First-principles data

hexagonal TlCoCl3 (space group P63/mmc) by LDA+U → maximum spin magnetic moment on a single atom 2.544 μB
tetragonal Ga2Al4P3Sb3 (space group P-4m2) by r2SCAN+D4 → ΔE_f -0.36 eV/atom
SrCa2Se3 (space group P-3m1) by OFR2 → m_h* (harmonic average over directions) 0.430 m_0
monoclinic CaZrF6 (space group C2/m) by HSE → atomic volume 19.5 Å3/atom
rhombohedral KIrS2 (space group R-3m) by PET-MAD-S 1.6+D3(BJ) (machine-learned potential) → ΔE_f -0.95 eV/atom
monoclinic Al2O3 (space group C2/m), in the Ga2O3 lattice by evGW0@r2SCAN → calculated electronic band gap 6.63 eV; vs measured: unstrained Al2O3 (θ, C2/m): band gap = 7.4 eV
InAu2Sb (space group Pmmm) by r²SCAN (remark: doubtful) → mean density of states in a window of roughly ±0.2 eV centred on E_F 0.373 states/eV per atom
hexagonal TiZn2 (space group P-62m), in the ScZn2 lattice by LDA (remark: doubtful: the average over energy may be far from the value at the Fermi level itself, and can even change the other way) → mean density of states in a window of roughly ±0.2 eV centred on E_F 0.847 states/eV per atom
FeSi-type RuSi (space group P213), under biaxial strain of -2% in the (111) plane by GAM → frequency of the lowest Γ-point optical mode (negative values denote imaginary frequencies) 186.3 cm⁻¹
trigonal ordered Mg0.5Cd0.5S (space group P3m1), uniaxial strain ε = -3% along [1-100] by GGA-PBEsol → frequency of the lowest Γ-point optical mode (negative values denote imaginary frequencies) 57.48 cm⁻¹
L21 YPd2Sn by GGA-PBEsol → mean density of states in a window of roughly ±0.2 eV centred on E_F 0.505 states/eV per atom, average Fermi velocity 5.123 10⁵ m/s
tetragonal CaZrPd2 (space group P4/mmm) by HSE → frequency of the lowest Γ-point optical mode (negative values denote imaginary frequencies) 89.24 cm⁻¹
tetragonal LaCa4Mg (space group P4/mmm) by HSE (remark: doubtful) → mean density of states in a window of roughly ±0.2 eV centred on E_F 1.100 states/eV per atom
ScInN2 (space group Pmmn), -3% uniaxial strain along [001] by r²SCAN → maximum distance from Sc to its first-shell neighbors 2.327 Å, mean ε_trans 0.729 %
rhombohedral Na2Li2CaP2 (space group R-3m) by GGA-PBEsol → Hill-averaged shear modulus G_H 29.03 GPa, polycrystalline Young's modulus (Hill) 69.46 GPa, elastic stiffness c11 90.03 GPa, elastic stiffness c12 19.56 GPa, elastic stiffness c13 21.07 GPa
Gd2Co5IrPt4 (space group Immm) by HSE (remark: doubtful: the cell isn't fully relaxed) → magnetic moment per atom 2.16 μ_B/atom
rhombohedral InFBrI (space group R3m) by r2SCAN+D3(BJ) → atomic volume 24.8 Å3/atom
antiperovskite Ca3SnO (space group Pm-3m), under biaxial strain of +0.75% in the (111) plane by optB88-vdW → atomic volume 22.5 Å3/atom; vs measured: unstrained Ca3SnO (Pm-3m): volume = 22.59 Å³/atom (diffraction)
monoclinic ordered Mg0.75Zn0.25Se0.25Te0.75 (space group Cm), under biaxial strain of -1.5% in the (100) plane by GGA-PBEsol → frequency of the lowest Γ-point optical mode (negative values denote imaginary frequencies) 35.74 cm⁻¹
rhombohedral BiAlO3, +6.75% [1-100]/[11-20] shear strain by r2SCAN+D3(BJ) → total (electronic + ionic) dielectric constant 52.1; vs measured: unstrained BiAlO3 (rhombohedral, R3c): static permittivity = 94.2 (ceramic, 298 K)
tetragonal Mg4Sb2O (space group I4/mmm) by MACE-MPA-0 (machine-learned potential) → elastic stiffness c44 26.31 GPa, ν_VRH 0.269, polycrystalline longitudinal elastic wave velocity v_l 4.797 km/s, v_t (polycrystal) 2.698 km/s, Debye temperature Θ_D from the average sound velocity 332.7 K
orthorhombic P (space group Amm2), under biaxial strain of -2% in the (001) plane by r2SCAN+D3(BJ) → maximum distance from P to its first-shell neighbors 2.334 Å, strain component in the direction normal to (001) 1.506 %
Lu2NbBiO8 (space group C2) by SevenNet-0 (machine-learned potential) → Hill-averaged shear modulus G_H 50.62 GPa, polycrystalline Young's modulus (Hill) 134.9 GPa, ν_VRH 0.333, polycrystalline longitudinal elastic wave velocity v_l 4.859 km/s, v_t (polycrystal) 2.434 km/s, Debye temperature Θ_D from the average sound velocity 349.0 K
CsRbS (space group R-3m) by vdW-DF → conduction-band effective mass 0.37 m_0
tetragonal Ge2C (space group I-4m2) by HSE (remark: doubtful) → calculated E_g (direct) 0.436 eV
LaAl2Sb (space group P4/mmm) by MACE-MPA-0 (machine-learned potential) → atomic volume 24.5 Å3/atom
trigonal ordered Hf0.75Ti0.25Se1.25Te0.75 (space group P3m1) by MS2 → mean density of states in a window of roughly ±0.4 eV centred on E_F 0.281 states/eV per atom
zircon LuVO4, +2% uniaxial deformation along [110], cell otherwise fixed by GGA-PBEsol → total (electronic + ionic) dielectric constant 12.5
orthorhombic HfV3CN3 (space group Amm2), in the HfNb3CN3 lattice by HSE → mean density of states in a window of roughly ±0.2 eV centred on E_F 0.237 states/eV per atom
monoclinic BaAu2SnS2Se2 (space group C2) by r²SCAN (remark: without LO-TO splitting) → highest-frequency Γ mode without LO–TO splitting 325 cm⁻¹
chalcostibite CuSbS2 (space group Pnma), uniaxial strain ε = +1% along [001] by PET-OMat-S (machine-learned potential) → atomic volume 21.3 Å3/atom; vs measured: unstrained CuSbS2 (Pnma): volume = 20.70 Å³/atom (diffraction)
tetragonal PdCo8 (space group I4/mmm) by HSE (remark: doubtful: it relaxed to a cell whose proportions differ from the given one's by over 8%) → atomic volume 12.3 Å3/atom